Compound  Space group  System  Method  Remark  Result  lab value
triclinic Sr10N4SeS3  #1  biaxially strained by -2% in the (010) plane  PBEsol  -  hole effective mass (harmonic mean over directions) 1.668 mₑ; strain energy 6.642 meV per atom; ⟨σ_∥⟩ (tension positive) -2.204 GPa  -
B8 AlAs  -  -  BLYP  -  bulk modulus K 65 GPa  bulk modulus = 73 GPa (NiAs type, high-pressure phase, extrapolated to zero pressure, EDXD)
InAl7As7Sb  Cm  -  mBEEF  -  calculated E_g 1.70 eV  -
orthorhombic Bi2ZnSrBa  #36  keeping the BaCaZnBi2 lattice  HSE06  -  calculated E_g 0.52 eV  -
Ta2N  P-31m  -1.2% uniaxial strain along [1-100]  PET-MAD-S 1.6 (machine-learned potential)  -  strain energy 1.475 meV per atom; uniaxial stress σ (positive in tension) -2.991 GPa  -
LaTiO3  Imma  -  MACE-MPA-0 (machine-learned potential)  -  Hill shear modulus 35.44 GPa; modulus of elasticity (Hill average) 99.75 GPa; Poisson's ratio (Hill) 0.407; aggregate compressional wave velocity V_P 6.023 km s⁻¹; v_t (polycrystal) 2.383 km s⁻¹; θ_D from the mean sound velocity 346.5 K  -
wurtzite CdSe  P63mc  -  MACE-MPA-0 (machine-learned potential)  doubtful: it includes the strain energy of another functional's geometry  enthalpy of formation -0.63 eV/atom  formation enthalpy = -144.8 kJ/mol (hexagonal, 298 K)
RbLi2CrO4  I-42m  spins alternating (101) planes  LDA+U  doubtful: it includes the strain energy of another functional's geometry  energy relative to the FM-initialized state -0.65 meV per Cr atom  -
Fe6In2N  P4/mmm  -  PBEsol+DMFT  -  calculated E_g 0.00 eV  -
S  C2/c  -1.5% biaxial strain in the (100) plane  TPSSh  -  calculated E_g 3.00 eV  unstrained S (native sulfur, Fddd): band gap = 2.6 eV (approximate)
trigonal Al2Ga6Se5S3  #156  pressurized to 3 GPa  CAM-B3LYP  -  calculated smallest direct gap 4.979 eV  -
monoclinic Al5NbTi6  #10  pressurized to 8 GPa  PET-MAD-S 1.6 (machine-learned potential)  -  volume per atom 15.4 Å³ per atom  -
rhombohedral W2Hf5  #166  -  r2SCAN+D3(BJ)-ATM+SOC  doubtful: the cells may differ in a second way, such as a distortion that only some of them made, so their differences needn't come from the stated change  average DOS within approximately ±0.2 eV of the Fermi level 1.321 states/eV per atom  -
trigonal Cr3Ta2C2N3  #156  keeping the Ta2Mo3C2N3 lattice  PBEsol  -  average DOS within approximately ±0.2 eV of the Fermi level 0.315 states/eV per atom  -
orthorhombic AlGa2N3  #20  -  HSE06+BSE  -  n_BSE(589 nm) 2.322  -
orthorhombic CO2  #62  pressurized to 2 GPa  r2SCAN+D3(BJ)  -  volume per atom 12.2 Å³ per atom  CO2 (Pa-3) at ambient pressure: volume = 14.82 Å³/atom (150 K, diffraction)
PtAgCu6  P4/mmm  -  BEEF-vdW  -  enthalpy of formation -0.04 eV/atom  -
Zr2GeC MAX phase  P63/mmc  +0.75% biaxial strain in the (0001) plane  HSE06  -  calculated E_g 0.00 eV  -
Hg3SnSe2Te2  P4mm  -  PBEsol  -  average DOS within approximately ±0.2 eV of the Fermi level 0.391 states/eV per atom  -
trigonal WCsSO6  #149  -  PET-OMat-S (machine-learned potential)  -  lowest ω_opt(Γ) (< 0 if imaginary) 53.05 cm⁻¹  -
BaPtGe  P213  -  r²SCAN  -  average DOS within approximately ±0.4 eV of the Fermi level 0.274 states/eV per atom  -
trigonal Co2IrTi3  #164  -  PBEsol  -  lattice parameter a 4.237 Å; cell length c 10.37 Å; density ρ 9.345 g/cm³; mean NN distance 2.544 Å; shortest Ir–neighbor distance in the first coordination shell 2.595 Å; maximum distance from Ir to its first-shell neighbors 3.004 Å  -
Ga3AlAs3Sb  R3m  -2.4% biaxial strain in the (0001) plane  HSE06  -  lattice parameter a 3.997 Å; cell length c 40.71 Å; density ρ 5.155 g/cm³; mean NN distance 2.460 Å; shortest Al–neighbor distance in the first coordination shell 2.449 Å; maximum distance from Al to its first-shell neighbors 2.659 Å  -
tetragonal SnCaN2  #129  -  PBEsol  -  median photon energy of the optical transitions 5.179 eV  -